Q: What does HSE06 give for Ti2PtAl3 (P6_3/mmc) ((0001) biaxial strain, ε = +3%)?
A: The calculated band gap is 0.00 eV.

Q: What does r2SCAN give for Sr2AgHgBi2 (P3m1) ((0001) biaxial strain, ε = +0.75%)?
A: The lattice constant a is 4.954 Å, the lattice constant c is 18.05 Å, the density is 7.805 g/cm³, the mean distance to the nearest neighbour is 3.113 Å, the shortest distance from Ag to its first shell of neighbours is 2.863 Å and the longest distance from Ag to its first shell of neighbours is 2.866 Å.

Q: What does r2SCAN give for CuPbF6 (P3)?
A: The net moment is 0.16 μB per atom.

Task: estimate the r2SCAN result for Ru5Co7 (P3m1).
Answer: energy of formation 0.14 eV per atom

Q: What does WC give for hexagonal Al4SiC4 (-2% [0001] uniaxial strain)?
A: The calculated smallest direct gap is 1.673 eV.
Experiment gives unstrained Al4SiC4 (hexagonal wurtzite-type Al4SiC4, P63mc) a smallest direct gap of 3.2 eV (phase modulated spectroscopic ellipsometry).

Task: estimate the PBEsol+D3 result for CaPb2O5 (C2/c).
Answer: volume 15.3 Å³ per atom

Task: estimate the WC result for rock-salt potassium hydride.
Answer: shear modulus (Hill average) 11.04 GPa, Young's modulus (Hill average) 26.48 GPa, elastic constant C11 31.39 GPa, elastic constant C12 6.35 GPa and elastic constant C44 10.14 GPa

Q: What does rev-vdW-DF2 give for Mg4Pt2PdAg (R-3m)?
A: The energy of formation is -0.63 eV per atom.

Q: What does Stillinger-Weber (force field) give for HgCdSSe (Cm)?
A: The volume is 26.4 Å³ per atom.

Q: What does HSE06 give for ScRhSnAl4 (P4/mmm)?
A: The bulk modulus is 105 GPa.

Q: What does PET-OMat-S (machine-learned potential) give for AlHfTi2N4 (P2/m)?
A: The volume is 10.0 Å³ per atom.

Task: estimate the BEEF-vdW result for Sn2Zr2O (P4/mmm).
Answer: energy of formation -0.79 eV per atom

Q: What does optPBE-vdW give for FeGe2F6 (P-1) (under biaxial strain of -3% in the (001) plane, other dimensions fixed)?
A: The largest spin moment on one atom is 3.642 μB.

Q: What does r2SCAN give for Y2NiCd (P2_1/m) (using the Y2NiZn cell parameters)?
A: The mean distance to the nearest neighbour is 2.816 Å and the mean distance from the Cd site to its 9 nearest neighbours is 2.971 Å.

Q: What does HSE06 give for SrCuCrS3 (P2_1/m) (moments aligned ↑↑↓↓)?
A: The largest spin moment on one atom is 2.930 μB.

Task: estimate the r2SCAN+rVV10 result for C22H10Cl4N2 (P-1) (at a pressure of 3 GPa).
Answer: mean electron mass 1.23 electron masses

Task: estimate the r2SCAN result for Mn3Co (I4/mmm) (remark: doubtful: it includes the strain energy of another functional's geometry).
Answer: energy of formation 0.46 eV per atom

Q: What does HSE06+D3 give for arsenic trichloride (AsCl3) (R-3) (at a pressure of 6 GPa)?
A: The lowest optical phonon at the zone centre (negative if imaginary) is 79.29 cm⁻¹.

Q: What does BEEF-vdW give for LaMnGe (P4/nmm) (uniaxial [001] strain of +2%, laterally clamped)?
A: The density of states within about 0.2 eV of the Fermi level is 0.860 states/eV per atom, the spin polarisation near the Fermi level is -66.19 %, the largest spin moment on one atom is 2.235 μB, the energy relative to the unstrained cell is 1.218 meV/atom and the uniaxial stress, positive in tension is 1.077 GPa.
As measured, unstrained LaMnGe (P4/nmm) has an ordered moment of 2.41 μB (for Mn, 280 K, neutron powder diffraction).

Task: estimate the PET-OMAD-S+D3(BJ) (machine-learned potential) result for Li2SnS2Se (Cmc2_1).
Answer: volume 21.7 Å³ per atom

Q: What does HSE06 give for cadmium sulfide (CdS) (P6_3mc) (input structure in space group P63mc)?
A: The calculated smallest direct gap is 2.241 eV.
In experiments on CdS (sphalerite, F-43m), the band gap is 2.42 eV (298 K).

Q: What does LDA give for C2H12B2N2 (P2_1/c)?
A: The hole mass (harmonic mean over directions) is 1.904 m_e.

Q: What does LDA give for Mg2PbCl6 (P-31m)?
A: The mean electron mass is 0.81 electron masses.

Q: What does N12 give for CsLi3Ta4S12 (Im-3) (remark: doubtful: the gap is so narrow that the bands may be inverted)?
A: The hole mass (harmonic mean over directions) is 0.115 m_e.

Q: What does HSE06 give for Fe4CoNi2 (Fmm2) (+3% biaxial strain in the (001) plane, other dimensions held)?
A: The density of states within about 0.2 eV of the Fermi level is 0.349 states/eV per atom, the spin polarisation near the Fermi level is -33.40 % and the largest spin moment on one atom is 3.103 μB.

Task: estimate the r2SCAN+rVV10 result for NbW4Mo5 (P4/mmm) (remark: doubtful).
Answer: density of states within about 0.2 eV of the Fermi level 0.579 states/eV per atom

Task: estimate the r2SCAN result for Pb4Sn3S7 (Imm2) (-4.5% [100] uniaxial strain).
Answer: energy relative to the unstrained cell 10.15 meV/atom and uniaxial stress, positive in tension -2.781 GPa

Q: What does PBEsol give for Hg2InGa4 (C2/m)?
A: The density is 9.022 g/cm³, the mean distance to the nearest neighbour is 2.811 Å, the lattice constant a is 10.37 Å, the lattice constant b is 5.407 Å, the lattice constant c is 6.608 Å and the β of the conventional cell is 127.8 °.

Q: What does PBEsol give for VPdAu6 (C2/m)?
A: The density of states within about 0.2 eV of the Fermi level is 0.763 states/eV per atom, the spin polarisation near the Fermi level is 42.41 % and the largest spin moment on one atom is 1.946 μB.

Task: estimate the r2SCAN+rVV10 result for Nb8Co (Fmmm) (at a pressure of 4 GPa).
Answer: density of states within about 0.2 eV of the Fermi level 0.975 states/eV per atom, spin polarisation near the Fermi level 5.14 % and largest spin moment on one atom 1.405 μB

Task: estimate the mBEEF result for SnC6Si (Amm2) (+2% [010] uniaxial strain).
Answer: refractive index at 193 nm 1.038 and extinction coefficient at 193 nm 0.907

Q: What does r2SCAN give for Ti4SnC2Se (P-6m2)?
A: The lattice constant a is 3.218 Å, the lattice constant c is 12.69 Å, the density is 6.030 g/cm³ and the mean distance to the nearest neighbour is 2.314 Å.